TiTa3CN3 (P4mm, No. 99) was studied in HSE06, where its calculated energy gap equals 0.00 eV.
Within r2SCAN, ScYNa2Se3S (Pm, No. 6) is found to have a formation energy per atom of -1.96 eV/atom.
Ge3N2O3 (Cmcm, No. 63) (on the lattice of Ti3N2O3) was studied in HSE06, where its calculated energy gap equals 2.61 eV.
Mg2Sr3BaAs4 (Cm, No. 8) was studied in r²SCAN+D3(BJ), where its ε∞ (isotropic average) equals 7.611 and its mean long-wavelength refractive index equals 2.759.
Within PBEsol, AlGa3P4 (P3m1, No. 156) (remark: without LO-TO splitting) is found to have a highest phonon wavenumber at q = 0 (without LO–TO splitting) of 443 cm⁻¹.
Cd5Hg3S8 (P3m1) (-1% biaxial strain in the (0001) plane) was studied in r2SCAN (remark: without LO-TO splitting), where its highest phonon wavenumber at q = 0 (without LO–TO splitting) equals 297 cm⁻¹.
Mg2Ti3 (R-3m, No. 166) (-1.6% biaxial strain in the (0001) plane) was studied in PBEsol+DMFT, where its maximum dynamically screened moment of a d shell in the paramagnetic state equals 0.635 μ_B, its max. instantaneous d moment equals 1.839 μ_B and its mass enhancement m*/m equals 1.479.
Sc6Zn2O (Fm-3m, No. 225) was studied in r2SCAN, where its lowest zone-center optical phonon frequency (negative if imaginary) equals -68.54 cm⁻¹.
Within HSE06+D3(BJ), MoTiS3Se (P3m1, No. 156) (+0.75% uniaxial strain along [11-20]) is found to have a volume of 17.9 A^3/atom.
GaAlNP (P1, No. 1) was studied in LDA, where its volume equals 14.9 A^3/atom.
Within WC, CdCaF4 (I41/amd, No. 141) (remark: doubtful) is found to have a hole effective mass (harmonic mean over directions) of 2.946 m_e.
Within HSEsol, Au2Ni (I4/mmm, No. 139) is found to have an electronic density of states near the Fermi level (within about 0.2 eV) of 0.342 states/eV per atom and a ⟨vF⟩ of 7.888 10⁵ m/s.
Within PET-MAD-S 1.6 (machine-learned potential), TiNa2O3 (Imm2, No. 44) is found to have a Voigt–Reuss–Hill shear modulus of 48.98 GPa, a Young's modulus (Voigt–Reuss–Hill average) of 118.2 GPa, a Hill-averaged Poisson ratio of 0.206, a longitudinal wave velocity of the polycrystalline aggregate of 6.265 km s⁻¹, a polycrystalline transverse sound velocity of 3.812 km s⁻¹ and a Debye temperature ΘD from the average sound velocity of 553.1 K.
Cd3PbSe3Te (Pmm2, No. 25) (-1.5% biaxial strain in the (010) plane) was studied in r2SCAN, where its ΔE vs. the undeformed cell equals 2.077 meV per atom and its average in-plane stress (tensile positive) equals -0.656 GPa.
Ta6ZnGa2Al3 (C2) was studied in PBEsol, where its volume equals 16.1 A^3/atom.
AlLa3O (Pm-3m, No. 221) (+3.38% shear strain between [110] and [001]) was studied in HSE06, where its electronic density of states near the Fermi level (within about 0.2 eV) equals 0.395 states/eV per atom, its ΔE vs. the undeformed cell equals 3.474 meV per atom and its shear stress equals 1.313 GPa.
AcGaF6 (R-3m) (at 12 GPa) was studied in TASK, where its calculated energy gap equals 9.72 eV.
Within HSE06, rutile-type ZrO2 (P42/mnm) is found to have a lowest zone-center optical phonon frequency (negative if imaginary) of 128.9 cm⁻¹.
In2BN2As (P3m1, No. 156) was studied in PBEsol, where its lowest zone-center optical phonon frequency (negative if imaginary) equals -230.6 cm⁻¹.
SnGe3Se2STe (Pm, No. 6) was studied in LDA (remark: doubtful: it includes the strain energy of another functional's geometry), where its SnGe3Se3Te–SnGe3S3Te mixing energy (Pm endmembers as reference) equals 3.678 meV per atom.
Within HSE06, ZnPbS2 (Pmn21, No. 31) is found to have a calculated Eg^dir of 1.789 eV.
TiSn4S4Se6 (P3m1, No. 156) (+2.25% biaxial strain in the (0001) plane) was studied in r²SCAN+rVV10, where its ΔE vs. the undeformed cell equals 10.58 meV per atom and its average in-plane stress (tensile positive) equals 2.994 GPa.
Mg2K3F7 (I4/mmm, No. 139) was studied in r2SCAN, where its hole effective mass (harmonic mean over directions) equals 3.546 m_e.
Within HSE06, HfCuPd3Zn (R3m) is found to have a volume of 15.8 A^3/atom.
Within rVV10, CrCo2Se4 (P-42m, No. 111) (remark: without LO-TO splitting) is found to have a highest phonon wavenumber at q = 0 (without LO–TO splitting) of 361 cm⁻¹.
Within HSE06, CuAu (Pmma, No. 51) is found to have a volume of 14.8 A^3/atom. Experimentally, CuAu (P4/mmm) has a volume of 14.39 Å³/atom (diffraction).
Within PET-OMat-S (machine-learned potential), Cu2NiPt (P4/mmm, No. 123) is found to have a compression modulus of 180 GPa.
chalcopyrite CdSnAs2 (I-42d) (+3% uniaxial strain along [110], other dimensions held) was studied in r²SCAN+D3(BJ) (remark: doubtful: the gap is so narrow that the bands may be crossed or inverted), where its calculated Eg^dir equals 0.087 eV. In the lab, unstrained CdSnAs2 (chalcopyrite, I-42d) shows a band gap of 0.26 eV (298 K).
Y3MgC (Pm-3m, No. 221) (+3% uniaxial strain along [110], other dimensions held) was studied in SevenNet-0 (machine-learned potential), where its ΔE vs. the undeformed cell equals 6.822 meV per atom and its axial stress under uniaxial loading (tensile positive) equals 2.933 GPa.
AlGa3Sr (I4mm, No. 107) was studied in r2SCAN, where its theoretical density equals 5.056 g/cm³, its average nearest-neighbor distance equals 2.743 Å, its length of lattice vector a equals 4.444 Å, its c equals 10.77 Å and its average nearest-neighbor distance at the 16-coordinate Sr site equals 3.441 Å.
Within HSE06, BaAg2Ga2 (I4/mmm) is found to have a lowest zone-center optical phonon frequency (negative if imaginary) of 31.60 cm⁻¹.
K3O4F (I4/mmm, No. 139) was studied in SevenNet-l3i5 (machine-learned potential), where its Voigt–Reuss–Hill shear modulus equals 10.89 GPa, its Young's modulus (Voigt–Reuss–Hill average) equals 27.59 GPa, its C11 equals 42.15 GPa, its C12 equals 17.44 GPa, its C13 equals 8.39 GPa and its C33 equals 30.21 GPa.